Computed values

When WSiAs in P4/nmm is calculated with PBE, the density of states within about 0.2 eV of the Fermi level is 0.516 states/eV per atom, the shear modulus (Hill average) is 79.41 GPa, the Young's modulus (Hill average) is 205.6 GPa, the elastic constant C11 is 226.8 GPa, the elastic constant C12 is 146.2 GPa and the elastic constant C13 is 121.3 GPa.
When Heusler FeCo₂In (+3% (001) biaxial strain, out-of-plane dimension fixed) is calculated with PBEsol (remark: doubtful), the density of states within about 0.2 eV of the Fermi level is 0.412 states/eV per atom and the spin polarisation near the Fermi level is 3.83 %.
We ran WC on CoFe₃B₄ in Pm and found that its density of states within about 0.2 eV of the Fermi level is 0.684 states/eV per atom, its spin polarisation near the Fermi level is -70.06 % and its largest spin moment on one atom is 1.288 μB.
We ran PBE on TiYO3 in P3m1 (at 5 GPa) and found that its density of states within about 0.2 eV of the Fermi level is 0.386 states/eV per atom, its spin polarisation near the Fermi level is 94.27 % and its largest spin moment on one atom is 0.873 μB. In experiments on TiYO3 (Pnma) at ambient pressure, the ordered moment is 0.753 μB (for Ti, 2 K, neutron powder diffraction).
When ordered Ta₀.₅Nb₀.₅B in Amm2 (uniaxial [100] strain of +1%) is calculated with PBEsol, the density of states within about 0.2 eV of the Fermi level is 0.221 states/eV per atom, the energy relative to the unstrained cell is 1.512 meV/atom and the uniaxial stress, positive in tension is 4.831 GPa.
When titanium(III) nitride is calculated with r2SCAN, the density of states within about 0.2 eV of the Fermi level is 0.413 states/eV per atom and the mean Fermi velocity is 7.246 10⁵ m/s.
We ran PBE+D3(BJ) on NbMoS2Se2 in Pm and found that its density of states within about 0.2 eV of the Fermi level is 0.578 states/eV per atom.
We ran LDA on TlNbSe₂Te₂ in P6̄m2 and found that its density of states within about 0.2 eV of the Fermi level is 1.134 states/eV per atom.